BiBaBS4 (C2/m, monoclinic) / DFT (PBEsol) (remark: without LO-TO splitting) / ω_max(Γ): 894 1/cm
Ba-Au-Zn compound BaAuZn2 (R3m, rhombohedral) / r2SCAN meta-GGA / ρ_ph(300 K) in the ab plane: 24.29 μΩ-cm / phonon-limited electrical resistivity ρ_c at 300 K: 108.3 μΩ-cm / EPC constant λ: 0.669 / electronic mean free path ℓ at 300 K: 4.960 nm
WCu3Al4 (Cmmm) / DFT-LDA (remark: doubtful: it includes the strain energy of another functional's geometry) / formation energy from the elements: -0.1 eV atom⁻¹
Hf2SiN4 (P-3m1) / DFT (PBEsol) / formation energy from the elements: -1.0 eV atom⁻¹
rubidium potassium iodide (RbK2I3) (P-3m1, trigonal) / vdW-DF / Debye temperature Θ_D from the average sound velocity: 128.9 K
MgZnGaAl2 (I4mm) / PET-OMAD-S (machine-learned potential) / wavenumber of the lowest-lying optical phonon at the Brillouin zone centre (negative if imaginary): 94.64 1/cm
magnesium lanthanum arsenide (Mg2LaAs2) (P-3m1, trigonal) / HSE12 / DOS within ~0.2 eV of E_F: 0.280 states/eV per atom
titanium nickel silicide (TiNi2Si2) (I4/mmm, tetragonal) / PET-OMat-S (machine-learned potential) / bulk elastic modulus: 163 GPa
MgCo3Mn6O16 (P3m1) / DFT (PBEsol) (remark: not the ground state; doubtful) / enthalpy of mixing ΔH_mix from the P63mc end members Mg2Mn3O8 and Co2Mn3O8: 37.12 meV per atom
BeCd3Se4 (I-42m) / N12 / mean atomic volume: 25 Å3/atom
Ti-Ru-Bi compound Ti2Ru3Bi2 (R3m, rhombohedral) / optB88-vdW / electron effective mass m*: 0.71 m0
Ag2Pb2SeTeF2 (P4mm, tetragonal) / PET-MAD-S 1.6 (machine-learned potential) / mean atomic volume: 22 Å3/atom
hexagonal-diamond germanium, -1% [1-100] uniaxial strain / GFN1-xTB (tight binding) / mean atomic volume: 24 Å3/atom [experiment: unstrained Ge (Fd-3m): volume 22.64 Å³/atom (298 K, diffraction)]
AgF2H (P63/mmc, hexagonal), under +1.5% shear between [1-100] and [0001] / r2SCAN meta-GGA / wavenumber of the lowest-lying optical phonon at the Brillouin zone centre (negative if imaginary): 17.35 1/cm / ⟨ε_∞⟩: 2.299 / zero-frequency electronic refractive index (directional average): 1.516
La-Cu-Al compound LaCu2Al3 (P6/mmm, hexagonal) / PET-OMat-S (machine-learned potential) / formation energy from the elements: -0.5 eV atom⁻¹
Y2NBi (P4/nmm, tetragonal), +1% biaxial strain parallel to (110) / DFT (PBEsol) / wavenumber of the lowest-lying optical phonon at the Brillouin zone centre (negative if imaginary): 48.21 1/cm
ZnInTlSiTe4 (I222, orthorhombic), +1% [100] uniaxial strain / HISS / mean atomic volume: 31 Å3/atom
Cu3Au-type Ni3Pt, +1.5% biaxial strain parallel to (001) / PET-OMat-S (machine-learned potential) / ΔE vs. the undeformed cell: 4.079 meV per atom / mean in-plane stress σ_∥ (positive = tensile): 3.479 GPa
magnesium dibromide (I-42d, tetragonal), lattice fixed to that of MgCl2 / DFT (PBEsol) / wavenumber of the lowest-lying optical phonon at the Brillouin zone centre (negative if imaginary): 48.33 1/cm / ⟨ε_∞⟩: 3.061 / zero-frequency electronic refractive index (directional average): 1.750 / extraordinary minus ordinary refractive index: -0.001
Be5MgS2Te4 (P3m1, trigonal), +3% [0001] uniaxial strain / DFT (PBEsol) / theoretical band gap: 0.4 eV
ordered ZrTaSi0.5Ge0.5 (Imma, orthorhombic), +2% biaxial strain parallel to (001) / r2SCAN meta-GGA / DOS within ~0.4 eV of E_F: 0.434 states/eV per atom / ΔE vs. the undeformed cell: 16.07 meV per atom / mean in-plane stress σ_∥ (positive = tensile): 6.671 GPa
ordered SrSe0.75Te0.25 (I4/mmm, tetragonal) / r2SCAN meta-GGA / wavenumber of the lowest-lying optical phonon at the Brillouin zone centre (negative if imaginary): 60.91 1/cm / ⟨ε_∞⟩: 4.861 / zero-frequency electronic refractive index (directional average): 2.205 / extraordinary minus ordinary refractive index: -0.001
zinc-blende boron nitride / PET-OMat-S+D3(BJ) (machine-learned potential) / lattice thermal conductivity (κ_xx + κ_yy + κ_zz)/3 at 300 K: 802.9 W m-1 K-1 / direction-averaged lattice contribution to the thermal conductivity at 300 K with every element isotopically pure: 1644 W m-1 K-1 [experiment: thermal conductivity 760 W/(m K) (cubic, 300 K)]
CaB2Te4 (Cccm, orthorhombic) / HSE06 hybrid DFT / mean atomic volume: 27 Å3/atom